Mg2Zn3S4Te (space group R3m), -0.75% biaxial strain in the (0001) plane by PBEsol (remark: doubtful: differences from other cells or methods may come from unequal k-meshes, smearings or other settings; without LO-TO splitting) -> highest optical phonon frequency at Γ 385 cm-1
NaKRbF3 (space group Imm2, orthorhombic) by r2SCAN+D3(BJ) -> ⟨ε∞⟩ 1.914, mean long-wavelength refractive index 1.384
Ti2Mo2Se5Te3 (space group P3m1), on the lattice of W2Mo2Se5Te3 by rVV10 -> density of states within about 0.4 eV of the Fermi energy 0.484 states/eV per atom
KGeO6I (space group P312, trigonal), +1.2% [1-100] uniaxial strain by r2SCAN -> cell volume per atom 14.8 Å³ per atom
SnNa2GeBr6 (space group R3, rhombohedral) by r2SCAN (remark: doubtful: this method may have relaxed the cell to another structure than the given one) -> cell volume per atom 34.3 Å³ per atom
Mg3BN3 (space group P4/mmm, tetragonal), at a pressure of 15 GPa by HSE06 -> computed Eg^dir 1.535 eV
Ca2GeO4 (space group Fddd, orthorhombic) by rigid-ion Morse (force field) -> Hill-averaged shear modulus GH 37.18 GPa, Hill-averaged Young's modulus 98.24 GPa, Voigt-Reuss-Hill Poisson ratio ν_VRH 0.321, vL (polycrystal) 6.267 km s⁻¹, S-wave velocity of the polycrystalline material 3.218 km s⁻¹, elastic Debye temperature θD 441.8 K
ZnSbP (space group I212121, orthorhombic), constrained to the ZnAsP lattice by PBEsol -> density of states within about 0.2 eV of the Fermi energy 0.011 states/eV per atom
AlSCl (space group P3m1, trigonal), +1% [1-100] uniaxial strain by HSE06+D3 -> computed Eg^dir 5.110 eV, strain energy 0.576 meV atom⁻¹, axial stress under uniaxial loading (tensile positive) 0.812 GPa
Ga4Sr (space group Fmmm, orthorhombic) by r2SCAN -> cell volume per atom 21.0 Å³ per atom [experimental value: Ga4Sr (I4/mmm): volume 21.22 Å³/atom (120 K, diffraction)]
InNiPdSc (space group F-43m, cubic) by LDA -> min. optical phonon freq. at Γ (imag. as negative) 109.6 cm-1
Ca2Si3GeO10 (space group P-1, triclinic) by MACE-MPA-0 (machine-learned potential) -> E_form -2.84 eV atom⁻¹
InB3N4 (space group Cm, monoclinic) by SevenNet-l3i5 (machine-learned potential) -> cell volume per atom 9.1 Å³ per atom
wurtzite MgTe by r2SCAN -> cell volume per atom 33.7 Å³ per atom [experimental value: volume 33.00 Å³/atom (diffraction)]
KCuAl2Se4 (space group I-4) by LC-ωPBE -> computed band-gap energy 7.02 eV
CuSc2Mg2 (space group I4/mmm, tetragonal), -0.5% [100] uniaxial strain by PBEsol (remark: without LO-TO splitting) -> highest optical phonon frequency at Γ 258 cm-1
Ru3As7P5 (space group P1, triclinic) by PBEsol -> min. optical phonon freq. at Γ (imag. as negative) 116.4 cm-1
Bi4Sb2S3 (space group P-3m1, trigonal), under biaxial strain of +0.75% in the (0001) plane by r2SCAN+D3(BJ) -> strain energy 0.963 meV atom⁻¹, direction-averaged in-plane stress σip (positive for tension) 0.723 GPa
half-Heusler RhZrSb, constrained to the NbRhSb lattice by PBEsol -> computed band-gap energy 1.30 eV
Ga2AlAg3O6 (space group C2/m, monoclinic), constrained to the Na3AlGa2O6 lattice by PBEsol (remark: doubtful: the gap is so narrow that the bands may be crossed or inverted) -> computed Eg^dir 0.674 eV
Rh4Cr (space group I4/m, tetragonal), +0.5% [100] uniaxial strain by SevenNet-0 (machine-learned potential) -> min. optical phonon freq. at Γ (imag. as negative) 106.6 cm-1
ZnK2O2 (space group Ibam, orthorhombic) by r2SCAN -> min. optical phonon freq. at Γ (imag. as negative) 58.20 cm-1, ⟨ε∞⟩ 3.073, mean long-wavelength refractive index 1.753
Ga3InAsSb3 (space group R3m, rhombohedral), under biaxial strain of -1.5% in the (0001) plane by PBEsol (remark: without LO-TO splitting) -> highest optical phonon frequency at Γ 246 cm-1
CuCN (space group P6mm, hexagonal), constrained to the AuCN lattice by HSE06+D3(BJ) -> computed Eg^dir 3.106 eV